Task: estimate the r2SCAN+rVV10 result for PtNi3Si4 [P21/m].
Answer: volume 12.6 Å³ per atom

Task: estimate the r²SCAN result for orthorhombic cesium gold germanide (Cs$_3$AuGe$_4$) [Pmmn, no. 59].
Answer: volume 36.8 Å³ per atom
Measurements on Cs3AuGe4 (Pmmn) find a volume of 35.69 Å³/atom (diffraction).

Q: What does r²SCAN give for monoclinic Si$_2$GeN$_4$ [P2$_1$/m, no. 11]?
A: The volume is 11.0 Å³ per atom.

Q: What does PBEsol give for NaRaIrH6 [F-43m]?
A: The volume is 13.7 Å³ per atom.